First-principles data

With r²SCAN, we obtain for eta-AuSn4 [No. 68] ([100] axis strained uniaxially by +2.4%) a lattice constant a of 6.648 Å, a lattice constant b of 11.85 Å, a cell length c of 6.524 Å, a mass density of 8.685 g/cc, an average nearest-neighbor distance of 2.897 Å and a shortest Au–neighbor distance in the first coordination shell of 2.897 Å. In experiments on AuSn4 (Ccce), a = 6.547, b = 11.757, c = 6.496 Å (X-ray diffraction, on the paper's own axes). In experiments on unstrained AuSn4 (η, PtSn4 type, Aea2), the density is 9.2 g/cm³. With HSE12s, we obtain for Cd6Co [R-3] a net magnetic moment μ of 0.30 μB per atom. Calculations on Co4 Ta2 W3 [No. 164] (in the unit cell of Ta2W3Mo4) with GGA-PBEsol yield a net magnetic moment μ of 0.81 μB per atom. With HSE, we obtain for Li4 O4 Pt1 [No. 87] (remark: doubtful: it relaxed to a cell whose proportions differ from the given one's by over 8%) an average volume per atom of 10.2 Å³ per atom. Calculations on MgZnPt6 [Fm-3m] (-1.6% biaxial strain in the (111) plane) with AM05 yield an electronic density of states near the Fermi level (within about 0.2 eV) of 0.871 states/eV per atom. With PET-OMat-S (machine-learned potential), we obtain for C1 Co2 In2 Y2 [No. 12] (2.5 GPa) an average volume per atom of 18.4 Å³ per atom. With r²SCAN, we obtain for Ti2W3O12 [Pbcn] an average volume per atom of 17.3 Å³ per atom. Calculations on AlCo2Cu5 [C2/m] with EAM (force field) yield a bulk modulus B_0 of 92 GPa.